First-principles data

| crystal | space group | method | result | experiment |
|---|---|---|---|---|
| zinc-blende InAs | F-43m | r²SCAN0 | V/N 27.9 Å³ per atom | volume 27.79 Å³/atom (diffraction) |
| rhombohedral TiF3 | R-3c | HSEsol | theoretical band gap Eg 2.23 eV | - |
| inverse spinel nickel ferrite | Imma | BEEF-vdW | site-resolved spin magnetic moment of Ni 1.44 Bohr magnetons; site-resolved spin magnetic moment of Fe 3.64 Bohr magnetons | NiFe2O4 (inverse spinel, Fd-3m): ordered moment 2.22 μB (for Ni, neutron diffraction), ordered moment 4.86 μB (for Fe, tetrahedral A site, neutron diffraction) |
| CsSbS₂ | P2₁/c | r²SCAN+D3 | theoretical band gap Eg 2.20 eV | - |
| CsSbSe₂ | P2₁/c | DFT (LDA) | V/N 32.7 Å³ per atom | volume 35.65 Å³/atom (diffraction) |
| CrBr3 | R-3 | vdW-DF2 | theoretical smallest valence-to-conduction band separation at the same k-point 1.46 eV | optical gap 1.68 eV (4.2 K, optical absorption) |
| CdMoTeO₆ (cadmium telluromolybdate) | P4̄2₁m | optB88-vdW | lattice parameter along the a axis 5.314 Å; cell parameter along the c axis 9.093 Å | a = 5.284, c = 9.059 Å (powder X-ray diffraction) |
| crednerite (CuMnO₂) | - | optB88-vdW | elastic constant C33 364 GPa; elastic constant C44 29.2 GPa; elastic constant C66 39.5 GPa | - |